Computed values

1. wurtzite magnesium telluride, -4.5% (0001) biaxial strain: DFT-PBEsol (remark: without LO-TO splitting) top zone-centre optical mode 288 cm⁻¹
2. In2TeSe, sheet: DFT-PBEsol theoretical direct band gap 1.156 eV
3. Nb2Ta2AsP3 [Pmm2], +1.2% [100] uniaxial strain: DFT-PBEsol E(ε) − E(0) 1.694 meV/atom, applied uniaxial stress (σ > 0 for tension) 2.954 GPa
4. GaAl5N6 [P3m1]: DFT (LDA) cell volume per atom 10.5 Å3/atom
5. vacancy-ordered double perovskite cesium tellurium chloride [Fm-3m], -0.5% [110] uniaxial strain: PET-MAD-S 1.6 (machine-learned potential) E(ε) − E(0) 0.056 meV/atom, applied uniaxial stress (σ > 0 for tension) -0.100 GPa
6. zincblende copper(I) chloride [F-43m], uniaxial [001] strain of +2%, laterally clamped: RPBE theoretical direct band gap 0.513 eV; vs lab value: unstrained CuCl (F-43m): optical gap = 3.2 eV (Z3 exciton absorption)
7. InGaSb2 [P3m1]: PET-OMat-S (machine-learned potential) (remark: without LO-TO splitting) top zone-centre optical mode 190 cm⁻¹
8. B5N2As3 [Imm2], in the unit cell of B5N2P3: DFT-PBE average nearest-neighbour interatomic distance 1.698 Å, average nearest-neighbor distance at the 4-coordinate As site 1.980 Å